DFT results

crystal, space group, system, observed, method, remark, result
marcasite FeS2, "Pnnm, orthorhombic", "ε_[001] = +3%, uniaxial", -, DFT-PBEsol, -, elastic strain energy 9.941 meV/atom; uniaxial stress (tension positive) 8.271 GPa
trigonal AgAuPd2Sn2, "P-3m1, trigonal", -, -, DFT-PBEsol, -, average volume per atom 17.6 A^3/atom
trigonal MgS3Zn2, "P3m1, trigonal", -, -, GW (G0W0@PBE), -, computed E_g (direct) 3.639 eV
tetragonal CdSSe2Zn2, "I-4m2, tetragonal", -, -, DFT-PBE, without LO-TO splitting, highest-frequency Γ mode without LO–TO splitting 272 1/cm
tetragonal AlAs2B, "P-4m2, tetragonal", -, -, DFT-PBEsol, -, θ_D from elastic constants 474.8 K
hexagonal B2Ru3Y, "P6/mmm, hexagonal", -, "Debye temperature 420 K (polycrystal, calorimetric, low-temperature heat capacity)", PET-OMAD-S (machine-learned potential), -, elastic tensor component C44 110.7 GPa; ν (Hill average) 0.311; polycrystalline longitudinal sound velocity 6.314 km/s; shear sound speed (polycrystalline) 3.304 km/s; θ_D from elastic constants 469.9 K
NaCl-type LaS, -, pressurized to 2 GPa, -, DFT-r2SCAN, -, electron-phonon mass enhancement parameter λ 0.400; conduction-electron mean free path at 300 K 7.096 nm
rock salt PbTe, -, -, volume 29.18 Å³/atom (diffraction), DFT-PBEsol, -, average volume per atom 33.3 A^3/atom
hexagonal B2Mg, -, pressurized to 20 GPa, -, WC, -, lowest q = 0 optical phonon frequency ν_opt (minus sign if imaginary) 415.5 1/cm
zinc blende AsGa, "F-43m, cubic", "ε_[001] = -1.5%, uniaxial", unstrained AsGa (F-43m): volume 22.59 Å³/atom (diffraction), Tersoff (force field), -, average volume per atom 22.4 A^3/atom
tetragonal ordered TiPtGe0.5Si0.5, "P-4m2, tetragonal", -, -, DFT-PBEsol, -, lowest q = 0 optical phonon frequency ν_opt (minus sign if imaginary) 113.1 1/cm
tetragonal In, "I4/mmm, tetragonal", "uniaxial [100] strain of +3%, laterally clamped", unstrained In (I4/mmm): plasma energy 10.9 eV (unrestricted Drude plus two-Lorentz fit), DFT-PBE, -, electronic density of states near the Fermi level (within about 0.2 eV) 0.477 states/eV per atom; average Fermi velocity 13.83 10⁵ m/s; ħω_p (directional average) 9.768 eV; direction-averaged ρλ 7.665 10⁻¹⁶ Ω m²; uniaxial stress (tension positive) 1.117 GPa
cubic F6NaSb, "Fm-3m, cubic", pressurized to 10 GPa, -, DFT-PBEsol, -, elastic tensor component C11 211.3 GPa; elastic tensor component C12 19.77 GPa; elastic tensor component C44 -0.15 GPa
rock-salt LaP, Fm-3m, +0.75% uniaxial strain along [001], unstrained LaP (Fm-3m): volume 27.18 Å³/atom (diffraction), DFT-r2SCAN, -, average volume per atom 28.1 A^3/atom
RbLiS, P4/nmm, -, -, PET-OMAD-S (machine-learned potential), without LO-TO splitting, highest-frequency Γ mode without LO–TO splitting 382 1/cm
cubic Au, "Fm-3m, cubic", pressurized to 1.5 GPa, -, DFT-PBE, -, electronic density of states near the Fermi level (within about 0.2 eV) 0.293 states/eV per atom; average Fermi velocity 13.15 10⁵ m/s